First-principles data

1. Pb5SSeTe3 [I4mm]: GFN1-xTB (tight binding) volume 28 Å^3/atom
2. AlGa3N4 [Pm-3m, no. 221]: GFN1-xTB (tight binding) volume 11 Å^3/atom
3. PbCdTe2 [P3m1, no. 156]: DFT (LDA) volume 38 Å^3/atom
4. NaLiBi2F12 [R-3m, no. 166]: PET-MAD-S 1.6 (machine-learned potential) volume 18 Å^3/atom
5. Y2O2Te [I4/mmm], +2% biaxial strain in the (001) plane: DFT (r2SCAN) volume 20 Å^3/atom
6. thallium (Tl) [P6_3/mmc, no. 194]: LAK volume 36 Å^3/atom; vs experimental value: volume = 28.04 Å³/atom (5 K, diffraction)
7. Ru5Ga3 [Cmmm, no. 65]: MACE-MPA-0 (machine-learned potential) volume 14 Å^3/atom
8. CoNiSi4 [R-3m], +2% biaxial strain in the (0001) plane: DFT (PBEsol) volume 13 Å^3/atom
9. WMoN2 [P-3m1, no. 164], (0001) plane strained biaxially by +2%: PET-OMat-S (machine-learned potential) volume 10 Å^3/atom
10. Rb2WBr6 [Fm-3m]: DFT (PBE) volume 34 Å^3/atom; vs experimental value: volume = 32.06 Å³/atom (diffraction)
11. In4NPAs2 [Pm, no. 6], +2.4% uniaxial deformation along [010]: DFT (PBE) volume 25 Å^3/atom
12. KCaZrBiO6 [F-43m]: SevenNet-l3i5 (machine-learned potential) volume 15 Å^3/atom